Si2H6S [P42nm, No. 102] by HSE => computed least direct gap 5.63 eV
thallium hexachlorozirconate [Fm-3m, No. 225] by GGA-PBE => computed least direct gap 3.48 eV
HfScCsO4 [P21/m, No. 11] by HSE => computed least direct gap 5.50 eV
Nb4Hf3Ba8O24 [P-3m1, No. 164] by HSE => computed least direct gap 4.67 eV, computed band gap with spin-orbit coupling 4.63 eV, density 7.07 g/cm³, energy above competing phases -2 meV/atom
Th2O2NH [P-4m2, No. 115] by HSE => computed least direct gap 4.21 eV
Fe5Li2S8 [P2, No. 3] by r2SCAN+rVV10 => computed least direct gap 0.49 eV
BiAgCl4 [I41/a, No. 88] by r2SCAN+rVV10 => computed least direct gap 2.81 eV
RbKAu2Te2 [Pmma] by HSE => computed least direct gap 1.39 eV
Tl3(NO3)Br2 [Amm2] by HSE => computed least direct gap 3.17 eV
NbInF6 [R-3, No. 148] by HSE => computed least direct gap 3.89 eV
Na3As [Fm-3m] by HSE => computed least direct gap 0.87 eV
delta-lithium aluminium oxide by r²SCAN => computed least direct gap 7.38 eV
PdSe2Br6 [P-1, No. 2] by HSEsol => computed least direct gap 2.68 eV, density 4.15 g/cm³, energy above competing phases 9 meV/atom
AlTlCs2H6 [C2/m, No. 12], no spin by r²SCAN => computed least direct gap 0.29 eV
Al2PbSb2O7 [R32, No. 155] by HSE => computed least direct gap 4.61 eV
lithium metagallate [P3121, No. 152] by r²SCAN => computed least direct gap 3.83 eV [expt.: LiGaO2 (Pna21): band gap 5.6 eV (powder, optical band gap)]